DFT results

Crystal  Space group  System  Method  Remark  Result  observed
YLaAl2O6  P21/c  -  r2SCAN meta-GGA  -  formation enthalpy -3.43 eV/atom  -
Cu4SnSiO8  P2/m, no. 10  -  DFT (PBE)  -  lattice parameter a 5.180 Å; lattice parameter b 2.934 Å; lattice parameter c 9.902 Å; density 5.869 g/cm3; average nearest-neighbour interatomic distance 1.909 Å; ∠(a, c) of the conventional cell 95.92 °  -
Ag-Li-Ga compound Ag3Li3Ga2  P-6m2, no. 187  -  MACE-MPA-0 (machine-learned potential)  -  formation enthalpy -0.21 eV/atom  -
TiSnO  P3m1  -  MACE-MPA-0 (machine-learned potential)  doubtful: it relaxed to a cell whose proportions differ from the given one's by over 8%  mean atomic volume 21.2 Å^3/atom  -
gallium aluminum nitride (Ga2AlN3)  P3m1, no. 156  -1.5% uniaxial strain along [11-20]  GW (G0W0@PBEsol)  -  calculated band gap E_g 3.80 eV  Ga2AlN3 (alloy, P63mc): band gap 4.09 eV (film, photoluminescence peak)
InGa3S4  P3m1  -1.5% uniaxial strain along [1-100]  DFT-LDA  -  E_strained − E_unstrained 1.459 meV/atom; σ (uniaxial, tension positive) -1.460 GPa  -
zirconium nitride (ZrN)  P63/mmc, no. 194  -3% biaxial strain in the (0001) plane  DFT (PBE)  -  average DOS within approximately ±0.2 eV of the Fermi level 0.294 states/eV per atom  -
delafossite PdCoO2  R-3m  -  CHGNet 0.3.0 (machine-learned potential)  -  mean atomic volume 10.8 Å^3/atom  -